Computed values

MnCo2Ga3 [P4/mmm] by r²SCAN -> volume 12.4 Å³/atom
C2NY6 [C2/m, monoclinic], without spin polarization by r²SCAN -> volume 22.3 Å³/atom
chalcopyrite AgInTe2 by r2SCAN+rVV10 -> volume 33.5 Å³/atom; vs measured: volume = 33.02 Å³/atom (diffraction)
LaMgSn2 [I-42m, tetragonal] by r²SCAN -> volume 27.5 Å³/atom